{"compound": "Hf₂Si₄WZr", "space_group": "Pmm2", "method": "PBEsol", "formation enthalpy [eV/atom]": -0.4}
{"compound": "InAlNSb", "space_group": "P3m1", "method": "vdW-DF", "remark": "doubtful: it includes the strain energy of another functional's geometry", "formation enthalpy [eV/atom]": -0.1}
{"compound": "NaZnF3", "space_group": "Pnma", "method": "r2SCAN", "formation enthalpy [eV/atom]": -2.8, "observed": "formation enthalpy -1344 kJ/mol, or -2.785 eV/atom (powder, 298 K, solution calorimetry in nitric acid)"}
{"compound": "Br₅Cd₂ClFe", "space_group": "P3m1", "method": "rVV10", "formation enthalpy [eV/atom]": -1.0}